When LaMg$_2$TaN$_4$ [#121] is calculated with r2SCAN, the bulk modulus is 119 GPa.
When 2H-BaMnO$_3$ [#194] is calculated with r2SCAN+rVV10, the maximum local moment m$_{max}$ is 2.38 μ_B, the net magnetization is 0.00 T and the lowest energy among non-FM spin configurations, referenced to FM is -168 meV per magnetic atom. As measured, it has an ordered moment of 1.31 μB (for Mn, 1.7 K, neutron powder diffraction).
We ran PBEsol on a (0001)-oriented ZrTiTc surface [#156] and found that its specific surface energy is 1.97 J/m^2.
We ran r2SCAN on Sc$_2$Ti$_4$N$_5$ [#12] and found that its atomic volume is 11.0 Å^3/atom.
When K$_3$B$_9$C$_{19}$N$_4$ [#160] is calculated with r2SCAN, the bulk modulus is 104 GPa.
When anorpiment (As$_2$S$_3$) is calculated with G₀W₀@r2SCAN (with r2SCAN's spin-orbit coupling added), the theoretical lowest direct G₀W₀ quasiparticle gap including SOC is 3.22 eV and the theoretical E$_g$,dir − E$_g$ (G0W0+SOC) is 0.24 eV.
We ran HSE06 on Cs$_2$GeSb$_2$ [#72] and found that its theoretical electronic band gap is 1.05 eV.
We ran r2SCAN+U on Mg15TiV4O20 [P21/m] and found that its rigidity modulus is 125 GPa and its tensile modulus is 302 GPa.
When LiGa$_2$Al$_3$O$_8$ [#212] is calculated with r2SCAN, the E$_{form}$ is -2.83 eV atom⁻¹.
When Tb$_7$BiO$_{12}$ [#54] is calculated with HSE06 (remark: 4f moments left out), the net magnetization is 0.00 μB per atom.
We ran r2SCAN on a (211)-oriented FeCoAs surface [#216] and found that its specific surface energy is 1.66 J/m^2.
We ran r2SCAN on Zr$_3$Zn$_{17}$ [#204] and found that its atomic volume is 15.8 Å^3/atom.
When MgNi$_2$O$_4$ [#74] is calculated with r2SCAN+U, the bulk modulus is 152 GPa.
When a (10$\bar{1}$2)-oriented hexagonal WSi$_2$ surface [#180] is calculated with r2SCAN+rVV10, the work function φ is 4.83 eV. In the lab, WSi2 (I4/mmm) shows a work function of 4.7 eV (approximate mid-value of reported values).
When Y$_8$Co$_4$PdSi$_4$H$_3$I$_7$ [#8] is calculated with r2SCAN, the atomic volume is 25.1 Å^3/atom.
We ran r2SCAN on AgCu$_2$Ga$_3$O$_6$ [#164] (remark: no self-trapped carrier was found) and found that its self-trapping energy of the electron polaron is 0.00 eV.
We ran HSE06 on LiLa7Ni8O16(O2)8 [P1] (remark: the magnetic order is undecided) and found that its maximum local moment m$_{max}$ is 0.86 μ_B, its net magnetization is 0.00 T and its lowest energy among non-FM spin configurations, referenced to FM is -1 meV per magnetic atom.
We ran r2SCAN on Ti$_4$Os$_5$Ge [#83] and found that its ρ is 13.98 g/cm³, its energy relative to the most stable decomposition products is 22 meV/atom, its atomisation energy per atom is 6.97 eV atom⁻¹ and its density of states at the Fermi level is 0.11 per eV per atom.
We ran r2SCAN on Li2Sc2W3TeO16 [P2] and found that its ρ is 6.34 g/cm³, its energy relative to the most stable decomposition products is 14 meV/atom and its atomisation energy per atom is 5.93 eV atom⁻¹.
We ran r2SCAN on YTi$_{30}$C$_{31}$ [#148] and found that its atomic volume is 10.3 Å^3/atom.
When LiCu$_3$S$_2$ [#224] is calculated with r2SCAN, the E$_{form}$ is -0.48 eV atom⁻¹.
When MoSeS [#164] is calculated with r2SCAN+rVV10, the E$_{form}$ is -0.87 eV atom⁻¹.
When Sn$_7$Nb$_{12}$O$_{44}$ [#2] is calculated with PBE0, the theoretical direct gap E$_g$^dir is 5.08 eV, the ρ is 5.75 g/cm³ and the energy relative to the most stable decomposition products is 40 meV/atom.
When Cl at an interstitial site (Cl$_\text{i}$) in K2NiF4-type Ca$_2$SiO$_4$ is calculated with r2SCAN, against HSE06's band edges, the depth of the donor charge transition level from the CBM is 4.19 eV.
We ran r2SCAN+D4 on matlockite-type BiOCl and found that its net magnetization is 0.00 μB per atom.
We ran r2SCAN+rVV10 on Ni$_6$InTe [#187] and found that its atomic volume is 12.5 Å^3/atom.
When the (10-10) surface of GaHf3N2 [P63/mmc] is calculated with r2SCAN, the molecular H$_2$O adsorption energy (DFT, r2SCAN) is -0.89 eV.
We ran r2SCAN on SrSc3S4 [R-3m] and found that its atomic volume is 19.6 Å^3/atom.
When KSr$_2$ZrCu$_3$Zn [#156] is calculated with r2SCAN+rVV10, the net magnetization is 0.00 μB per atom.
When Mo$_4$ZnSnB$_4$ [#21] is calculated with r2SCAN, the atomic volume is 12.9 Å^3/atom.
We ran r2SCAN on a neutral N monovacancy (VN) in Zn$_3$Sc$_3$N$_5$ [#194] and found that its change in net spin moment caused by a single vacancy is 1 μ_B.
When Ag$_3$(SO$_4$)$_4$ [#122] is calculated with r2SCAN, the atomic volume is 12.6 Å^3/atom.